DFT results

Within r2SCAN+rVV10, Dy1 Li1 S2 (space group R-3m, rhombohedral) is found to have a formation energy of -2.1 eV/atom. La1 Na1 Pt1 Sn1 (space group F-43m, cubic) was studied in GGA-PBE, where its net magnetic moment equals 0.0 μB/atom. Within r2SCAN+U, CoMn2F6 (space group P-1) is found to have a density of 4.16 g/cm³ and an energy above competing phases of 49 meV/atom. When C1 Ta1 (Fm-3m) is measured, the density is 14.3 g/cm³ (298 K) and the cohesive energy is 391 kcal/mol, or 8.48 eV per atom. Within r²SCAN, C1 Ta1 (space group P6_3/mmc, hexagonal) is found to have a density of 13.68 g/cm³, a cohesive energy of 8.13 eV/atom and a states at Fermi level of 0.338 per eV per atom. Experiment gives Na2 O5 Si2 (P21/c) a volume of 13.09 Å³/atom (diffraction). Within GGA-PBEsol, Na2 O5 Si2 (space group Ccc2, orthorhombic) is found to have a volume of 14 Å³/atom. Within r²SCAN, AlB2-type MnB2 is found to have a shear modulus of 166 GPa and a Young's modulus of 388 GPa. Within r²SCAN, As2 La1 Li2 Pt2 (space group R-3m, rhombohedral) is found to have a volume of 18 Å³/atom. B2 La1 Re2 (space group Fddd, orthorhombic) was studied in r²SCAN, where its density of B p states at the Fermi level equals 0.046 per eV per atom of any kind.